Simulation summary

Task: estimate the SevenNet-l3i5 (machine-learned potential) result for the copper cobalt aluminum selenide CuCo4AlSe8 (space group F-43m).
Answer: energy of formation -0.36 eV per atom

Q: What does AM05 give for ordered Al0.5In0.5BO3 (space group R-3)?
A: The mean electron mass is 0.64 electron masses.

Q: What does rev-vdW-DF2 give for a (010) slab of nickel trialuminide (NiAl3) (space group C2/m) (8.3-Å-thick slab)?
A: The work function is 4.50 eV.

Q: What does HSE06@PBE give for a sheet of PbBr2 (space group Pnma) (3 layers)?
A: The ionization potential is 7.44 eV.

Task: estimate the rSCAN result for In_Fe in Cu2FeGeS4 (space group Fmm2) (site fraction 1/4) (remark: doubtful: it includes the strain energy of another functional's geometry).
Answer: substitution energy 0.54 eV

Task: estimate the SevenNet-0 (machine-learned potential) result for V_Mg⁰ in ordered Mg0.5Cd0.5F2 (space group Cmmm) (in-plane biaxial strain of +1.5%, (010)-oriented ({110} in the tetragonal setting), supercell size 24 atoms, elemental reference states).
Answer: defect formation energy 11.54 eV

Q: What does PBEsol give for a (010)-oriented ordered W0.2Mo0.8 surface (space group Fmmm) (6.7-Å-thick slab)?
A: The work function is 4.80 eV.

Task: estimate the PBE result for ordered InSb0.5As0.5 (space group P-4m2).
Answer: bulk modulus 42 GPa

Task: estimate the r2SCAN+D4 result for a (100) slab of lanthanum copper oxysulfide (LaCuOS) (space group P4/nmm) (8.0-Å-thick slab).
Answer: calculated band gap 1.88 eV
Experiment gives bulk LaCuOS (P4/nmm) a band gap of 3.1 eV.

Task: estimate the PBE+D3(BJ) result for 1T-TiSe2 (space group P-3m1).
Answer: lattice constant a 3.482 Å and lattice constant c 5.846 Å
In the lab, it shows a = 3.54, c = 6.007 Å (hexagonal).

Task: estimate the PBE result for a (010)-oriented Al3P2As surface (space group Imm2) (11.8-Å-thick slab).
Answer: mean distance to the nearest neighbour 2.375 Å, distance between the film's outermost nuclei 10.24 Å and shortest distance between two atoms 2.341 Å

Task: estimate the PBE result for V_Mn⁰ in C1b AuMnSn (simulation box of 24 atoms).
Answer: mean outward shift of the defect site's first shell of neighbours 0.031 Å and largest shift of a host atom 0.034 Å